DFT results

Compound; Space group; System; Method; Remark; Result; experimental value
Cs2SnTeO6; R3; -; LDA; -; "mean electronic relative permittivity 3.222; long-wavelength refractive index (mean over directions) 1.795; birefringence (extraordinary less ordinary index) -0.106"; -
Zn3CdSSe2Te; P1; +0.8% [001] uniaxial strain; PBEsol; doubtful; "mean electronic relative permittivity 7.745; long-wavelength refractive index (mean over directions) 2.783"; -
Rb2K2Sr3CaBi4; Fmm2; -; PBEsol; doubtful; "mean electronic relative permittivity 7.154; long-wavelength refractive index (mean over directions) 2.675"; -
zinc blende MgSe; F-43m; (111) plane strained biaxially by +1.2%; PBEsol; -; "mean electronic relative permittivity 4.738; long-wavelength refractive index (mean over directions) 2.177; birefringence (extraordinary less ordinary index) -0.003"; "unstrained MgSe (rock salt, Fm-3m): refractive index 2.44 (at 589 nm); unstrained MgSe (rock-salt, Fm-3m): electronic permittivity 5.95"
Cd3AsBr2Cl; Pm; -; PBEsol; doubtful; "mean electronic relative permittivity 5.199; long-wavelength refractive index (mean over directions) 2.280"; -
YAlO3; Imma; -; PBEsol; -; "mean electronic relative permittivity 4.266; long-wavelength refractive index (mean over directions) 2.065"; "YAlO3 (Pnma): refractive index 1.95 (298 K, Ce-activated); YAlO3 (orthorhombic distorted perovskite (Pbnm), Pnma): electronic permittivity 3.677 (single crystal, along a, 300 K, spectroscopic ellipsometry)"
Y2CN2O2; P-3m1; -; LDA; -; "mean electronic relative permittivity 4.102; long-wavelength refractive index (mean over directions) 2.025; birefringence (extraordinary less ordinary index) 0.310"; -
Cd4S3Se; P-4m2; -; AM05; doubtful; "mean electronic relative permittivity 6.794; long-wavelength refractive index (mean over directions) 2.607"; CdSe0.25S0.75 (alloy, P63mc): refractive index 2.32 (film, transmission)
SrAgSCl; P4/nmm; +2.4% uniaxial strain along [001], other dimensions held; PBEsol; doubtful; "mean electronic relative permittivity 5.886; long-wavelength refractive index (mean over directions) 2.426"; -
MgSnBr6; R-3; (0001) plane strained biaxially by -1.5%; EV93; -; "mean electronic relative permittivity 4.457; long-wavelength refractive index (mean over directions) 2.111"; -
Al3GaS3Se3; R3; -; HLE16; -; "mean electronic relative permittivity 7.737; long-wavelength refractive index (mean over directions) 2.781"; -
AlGaP2; Pmn2_1; -; PBEsol; -; "mean electronic relative permittivity 9.050; long-wavelength refractive index (mean over directions) 3.008"; -